{"compound": "CsBr3", "space_group": "Pnma", "system": "(010) surface, 13.1 Å film", "method": "HISS", "EA [eV]": 3.37}
{"compound": "AlNbZrC", "space_group": "P6̄m2, no. 187", "system": "(112̄0)-oriented surface, t_film = 4.8 Å", "method": "SOGGA", "remark": "doubtful: it includes the strain energy of another functional's geometry", "surface energy σ [J/m2]": 2.54}
{"compound": "ordered Sc₀.₅Ga₀.₅N", "space_group": "C2/m, no. 12", "system": "(010)-oriented surface, t_film = 4.6 Å", "method": "PBEsol", "remark": "doubtful: the cell's symmetry or starting geometry may have kept it from a lower structure", "vacuum work function [eV]": 3.89}
{"compound": "MnIr₂Te₆", "space_group": "C2/m, no. 12", "system": "(010)-oriented surface, t_film = 5.9 Å", "method": "HSE06", "computed band gap [eV]": 0.00}
{"compound": "ordered CsCl₀.₇₅Br₀.₂₅", "space_group": "I4/mmm, no. 139", "system": "(100)-oriented surface, t_film = 10.5 Å", "method": "HSE06", "mean nearest-neighbour (NN) spacing [Å]": 3.500, "slab thickness between the outermost nuclei [Å]": 7.274, "closest atom–atom distance [Å]": 3.470}
{"compound": "TiCuGe", "space_group": "Pnma, no. 62", "method": "vdW-DF3-opt2", "computed band gap [eV]": 0.00}
{"compound": "SiO₂", "space_group": "C2/m, no. 12", "method": "r2SCAN+D4", "remark": "doubtful: it includes the strain energy of another functional's geometry", "formation energy from the elements [eV atom⁻¹]": -3.01, "observed": "SiO2 (alpha, P3121): formation enthalpy -910.94 kJ/mol (298 K)"}
{"compound": "SnCu₂S₃", "space_group": "Imm2, no. 44", "method": "PBEsol", "atomic volume [Å3/atom]": 19.5, "observed": "SnCu2S3 (Cc): volume 20.11 Å³/atom (diffraction)"}
{"compound": "Cu₈Si", "space_group": "I4/mmm, no. 139", "system": "(110)-oriented surface, t_film = 16.0 Å", "method": "r²SCAN", "surface energy σ [J/m2]": 1.76}
{"compound": "Al₃Co₂", "space_group": "R3̄m, no. 166", "method": "HSE12", "magnetic moment per atom [μB per atom]": 0.70}
{"compound": "Al₂Mg₃Se₆", "space_group": "R3, no. 146", "system": "point defect Zn_Mg, 1 in every 9 substituted", "method": "r²SCAN", "a [Å]": 7.118, "c [Å]": 19.65, "average nearest-neighbor distance at the 4-coordinate dopant site [Å]": 2.472, "volumetric strain based on volume per atom [%]": -1.085}
{"compound": "CuIr₃", "space_group": "C2/m, no. 12", "system": "point defect Cᵢ⁰, calculated in a cell of 36 atoms", "method": "LDA", "electronic density of states near the Fermi level (within about 0.4 eV) [states/eV per atom]": 0.870}